First-principles data

CsTlClI (space group P4mm, no. 99), (110)-oriented surface, t<sub>film</sub> = 6.8 Å
functional: DFT (r2SCAN)
average distance from each atom to its closest neighbor: 3.117 Å
extent of the slab's atomic coordinates along the surface normal: 3.499 Å
closest atom–atom distance: 2.886 Å

gold diantimonide (space group Pa-3, no. 205), (001)-oriented surface, t<sub>film</sub> = 6.7 Å
functional: DFT-PBEsol
E<sub>vac</sub> − E<sub>F</sub>: 4.58 eV

In2TeSe (space group C2/m), sheet, 1 layer
functional: DFT (LDA)
directionally averaged hole effective mass (harmonic mean): 0.881 m_0

CoNiSi2 (space group P21), (100) surface, 13.2 Å film
functional: DFT-PBEsol
E<sub>vac</sub> − E<sub>F</sub>: 5.00 eV

Sr<sub>2</sub>CeSnO<sub>6</sub> (space group P4/mmm, no. 123)
functional: DFT-PBEsol
formation energy from the elements: -2.67 eV per atom

cupric oxide (space group P4<sub>2</sub>/mmc, no. 131)
functional: DFT-PBEsol
remark: doubtful: it includes the strain energy of another functional's geometry
formation energy from the elements: -0.64 eV per atom
experiment: CuO (tenorite, C2/c): formation enthalpy -165.3 kJ/mol (298 K)

scandium aluminate (space group R-3, no. 148), neutral oxygen-site vacancy, 40-atom supercell, referenced to the pure elements
functional: DFT-PBEsol
remark: doubtful: it includes the strain energy of another functional's geometry
formation enthalpy: 6.74 eV

TiGeSi (space group Fdd2, no. 43), (010)-oriented surface, t<sub>film</sub> = 10.7 Å
functional: DFT-PBE
remark: doubtful: it includes the strain energy of another functional's geometry
γ<sub>surf</sub>: 1.67 J m-2

Fe<sub>4</sub>Co<sub>6</sub>AlGa (space group I4/mmm, no. 139)
functional: DFT-PBE
volume per atom: 11.6 A^3/atom

ZrO2 (space group P42/nmc)
functional: DFT-PBE
volume per atom: 11.5 A^3/atom
experiment: volume 11.13 Å³/atom (diffraction)

PtPd<sub>2</sub>NiSi<sub>2</sub> (space group P-4m2, no. 115), silver-on-platinum substitution, on 1 of 4 sublattice sites
functional: BLYP
remark: doubtful: it includes the strain energy of another functional's geometry
substitutional energy: 1.69 eV

InGa<sub>5</sub>P<sub>3</sub>SbAs<sub>2</sub> (space group Pm, no. 6)
functional: DFT-PBEsol
average distance between As and its 4 nearest neighbours: 2.483 Å
average distance between Sb and its 4 nearest neighbours: 2.586 Å